Calculated properties

Within PBE+D4, GaAuSr2O4 (P4/mmm) (fixed Ca2AuGaO4 cell) is found to have a theoretical band gap of 0.00 eV. Within r2SCAN meta-GGA, altaite (PbTe) is found to have a volume of 34.7 Å³/atom. As measured, it has a volume of 33.61 Å³/atom (298 K, diffraction). Within DFT (PBEsol), L12 FePd3 (Pm-3m) is found to have a magnetic moment of 1.08 μB/atom. Experimentally, it has a saturation moment per atom of 1.09 μB (Cu3Au type, 0 K, ordered state). Ga3AlAu4O8 (P-3m1) was studied in MACE-MPA-0 (machine-learned potential), where its elastic constant C44 equals 33.43 GPa, its Poisson's ratio (Hill average) equals 0.332, its longitudinal speed of sound in a polycrystal equals 4.681 km/s, its transverse speed of sound in a polycrystal equals 2.350 km/s and its elastic Debye temperature equals 339.6 K.